Computed values

Mg3GaN (Pm-3m, cubic) by DFT (PBEsol) → VRH Poisson's ratio 0.211, longitudinal sound speed in the polycrystalline material 6.691 km/s, polycrystalline transverse sound velocity 4.051 km/s, elastic Debye temperature θ_D 535.0 K
face-centered cubic Nb by MACE-MPA-0 (machine-learned potential) (remark: doubtful: the cell is unstable against strain in DFT) → elastic tensor component C11 73.89 GPa, elastic tensor component C12 251.0 GPa, elastic tensor component C44 -61.98 GPa
Si3GeSn2 (Imm2, orthorhombic), +2% isotropic strain within the (001) plane by r2SCAN meta-GGA (remark: doubtful) → near-Fermi-level density of states (DOS, window half-width ≈ 0.2 eV) 0.034 states/eV per atom
LaScTa2O8 (Cm) by MACE-MPA-0+D3(BJ) (machine-learned potential) → lowest Γ-point phonon frequency excluding acoustic modes (imaginary reported as negative) 66.04 cm⁻¹
In2Ga3P4As (Imm2, orthorhombic), +1.6% isotropic strain within the (010) plane by DFT (PBE) → directionally averaged hole effective mass (harmonic mean) 0.093 m_e, E(ε) − E(0) 5.043 meV/atom, mean biaxial stress (tension positive) 2.178 GPa
Ge3SSe2 (I4/mmm) by PET-OMat-S (machine-learned potential) → ΔH_f -0.19 eV/atom
BiSbSeTe2, sheet, +2% biaxial strain in its plane by HSEsol → VBM depth below vacuum 5.73 eV
SmCo2Al3 (P6/mmm) by DFT (PBEsol) (remark: doubtful: the run may have ended in a false, metastable or unconverged electronic or spin state) → magnetic moment per atom 1.01 μB/atom
ZrW2TiSi4 (Pmm2, orthorhombic), at 8 gigapascals by PET-OMat-S (machine-learned potential) → mean atomic volume 15.0 Å^3/atom
α-quartz SiO2 by non-SCC DFTB (tight binding) (remark: without LO-TO splitting) → highest optical phonon frequency at Γ 1178 cm⁻¹; vs experiment: highest zone-centre phonon 1157 cm⁻¹ (1.5 K, infrared reflectivity fit)
HfZrCl8 (P2), +1.5% biaxial strain in the (001) plane by PBE+D3(BJ) → E(ε) − E(0) 0.814 meV/atom, mean biaxial stress (tension positive) 0.462 GPa
Ni4PdCuSn2 (R-3m, rhombohedral) by DFT (PBE) → near-Fermi-level density of states (DOS, window half-width ≈ 0.2 eV) 0.550 states/eV per atom
AlBNAs (P-6m2, hexagonal) by PBE0 → calculated band gap E_g 1.63 eV
Mg3SiGe2N6 (P31m, trigonal), P31m atomic arrangement with 33% mixed pairs by PBE+D3(BJ) (remark: doubtful: it includes the strain energy of another functional's geometry) → ΔH_f -0.59 eV/atom
MoPt (P-6m2, hexagonal), (0001) in-plane biaxial strain of -3%, no out-of-plane cell relaxation by DFT (PBEsol) (remark: doubtful: differences from other cells or methods may come from unequal k-meshes, smearings or other settings) → lowest Γ-point phonon frequency excluding acoustic modes (imaginary reported as negative) 158.4 cm⁻¹
YGaP2 (P-4m2, tetragonal) by r2SCAN meta-GGA → directionally averaged hole effective mass (harmonic mean) 0.712 m_e, elastic tensor component C11 107.7 GPa, elastic tensor component C12 29.88 GPa, elastic tensor component C13 54.91 GPa, elastic tensor component C33 118.0 GPa